Simulation summary

According to rev-vdW-DF2, La2PtAlSn2 (Imm2) (+0.8% biaxial strain in the (001) plane) has an atomic volume of 27.3 A^3/atom. According to DFT (PBEsol), trigonal intermetallic Pt₂NiCuAl₅ (P3m1, No. 156) (at 4.5 GPa) has an atomic volume of 15.6 A^3/atom. When unstrained Al (Fm-3m) is measured, the volume is 16.60 Å³/atom (diffraction). At the MACE-MPA-0 (machine-learned potential) level, fcc aluminum (-1% biaxial strain in the (001) plane) shows an atomic volume of 16.3 A^3/atom. According to SevenNet-0 (machine-learned potential), RuNbO4 (P21/c) has an atomic volume of 10.6 A^3/atom.